Rb3Ti3O(PO4)3(P2O7) (Pca21), based on the r2SCAN crystal structure / G₀W₀@r²SCAN, plus r²SCAN's shift by spin-orbit coupling / calculated E_gap 5.0 eV; vs experiment: band gap 3.54 eV (orthorhombic, UV-Vis diffuse reflectance)
Cu2In2Se3S (C2) / GW (G₀W₀@HSE06) / calculated E_gap 1.1 eV; vs experiment: CuInS0.5Se1.5 (alloy, I-42d): band gap 1.0 eV (film, spray pyrolysis)
K3CrNp3S8 (R-3m) / hybrid DFT (HSE06) / calculated E_gap 0.4 eV
Fe4TeSe3 (Amm2) / hybrid DFT (HSE06) / calculated E_gap 1.9 eV
AgGeSiP3 (Cm) / GW (G₀W₀@HSE06) / calculated E_gap 0.6 eV
BaLa2CoS5 (I4/mcm) / hybrid DFT (HSE06) / calculated E_gap 2.5 eV
skutterudite CoAs3, based on the r2SCAN crystal structure / G₀W₀@r²SCAN, plus r²SCAN's shift by spin-orbit coupling / calculated E_gap 0.3 eV; vs experiment: band gap 0.18 eV (polycrystal, approximate, thermal activation, hot-pressed, Hall coefficient vs temperature)
Ba2Lu2O5 (Ima2) / GW (G₀W₀@r²SCAN) / calculated E_gap 4.4 eV
Cu2CdGeSe2S2 (C2) / GW (G₀W₀@r²SCAN) / calculated E_gap 1.1 eV
CaGaTeO6 (P-31c) / hybrid DFT (HSE06) / calculated E_gap 0.4 eV
CaAg2F6 (P-1) / hybrid DFT (HSE06) / calculated E_gap 2.9 eV
PbY2IrO8 (Cmmm) / hybrid DFT (HSE06) / calculated E_gap 0.8 eV
tetragonal AgInSe2, at the r2SCAN+rVV10 geometry / G₀W₀@r²SCAN / calculated E_gap 1.1 eV; vs experiment: band gap 1.2 eV
LaOI (P4/nmm) / GW (G₀W₀@r²SCAN) / calculated E_gap 5.6 eV; vs experiment: band gap 4.82 eV (powder, diffuse reflectance)
tetragonal scheelite BiVO4, based on the r2SCAN crystal structure / G₀W₀@HSE06 / calculated E_gap 3.5 eV
Ca3La4O9 (R3) / GW (G₀W₀@r²SCAN) / calculated E_gap 5.4 eV